Computed values

optB88-vdW predicts that Rh2Cu3 (R-3m) has a volume per atom of 13.8 Å³ per atom. DFT-PBEsol gives ScPdCu4 (F-43m) a volume per atom of 13.2 Å³ per atom. PET-MAD-S 1.6 (machine-learned potential) gives Be2Cd2SeTe3 (Amm2) a volume per atom of 26.9 Å³ per atom. r2SCAN+rVV10 gives KNaPb2Br6 (R3) a volume per atom of 35.1 Å³ per atom. rVV10 gives RbTaSBr4 (C2) a volume per atom of 30.9 Å³ per atom. DFT-PBEsol predicts that Ba3InO4F (I4/mcm) has a volume per atom of 17.6 Å³ per atom. DFT-PBEsol predicts that Mg2SSe (P-4m2) has a volume per atom of 24.7 Å³ per atom. DFT-PBEsol predicts that Ag3AuSe2 (R32) (+2% uniaxial strain along [11-20]) has a volume per atom of 21.4 Å³ per atom. Experiment gives unstrained Ag3AuSe2 (I4132) a volume of 20.52 Å³/atom (diffraction).